Calculated properties

α-quartz-type CO2 / MACE-MPA-0 (machine-learned potential) / cell volume per atom: 7.4 Å^3/atom; vs experiment: CO2 (Pa-3): volume = 14.82 Å³/atom (150 K, diffraction)
GeTiO4 [F-43m] / HSE06 / computed direct gap Eg,dir: 6.011 eV
ordered GeZr0.5Ti0.5O3 [Fm-3m] / PBE / computed direct gap Eg,dir: 1.727 eV
LaBiFe2O6 [R32], at 7.5 GPa / PBEsol (remark: doubtful) / net spin moment: 0.54 μ_B/atom
In4YB3N8 [P3m1] / MACE-MPA-0 (machine-learned potential) / cell volume per atom: 12.4 Å^3/atom
SiO2 [C2] / PBE / cell volume per atom: 17.5 Å^3/atom; vs experiment: SiO2 (P3221): volume = 12.58 Å³/atom (298 K, diffraction)
ZrSnS4, freestanding sheet, on the lattice of TiSnS4 / PBE / ⟨dNN⟩: 2.545 Å / thickness d from the bottommost to the topmost atom: 3.043 Å / avg. NN distance at the Zr site (6 neighbors): 2.566 Å
hcp Cu [P63/mmc], -0.8% biaxial strain in the (0001) plane / GFN1-xTB (tight binding) / E_strain: 0.660 meV/atom / mean in-plane stress σ∥ (positive = tensile): -0.942 GPa
AlB3Sb4 [P-43m], +4.5% shear strain between [001] and [110] / revTPSS / E_strain: 8.238 meV/atom / shear component of the stress tensor: 2.871 GPa
Nb2CO [P-6m2] / PBE / average DOS within approximately ±0.2 eV of the Fermi level: 0.124 states/eV per atom
C15 NbCo2 [Fd-3m] / PET-MAD-S 1.6 (machine-learned potential) / cell volume per atom: 12.4 Å^3/atom; vs experiment: volume = 12.95 Å³/atom (diffraction)
ZrO2 [Pca21] / PBE / formation energy per atom: -3.44 eV atom⁻¹; vs experiment: ZrO2 (baddeleyite, P21/c): formation enthalpy = -258.2 kcal/mol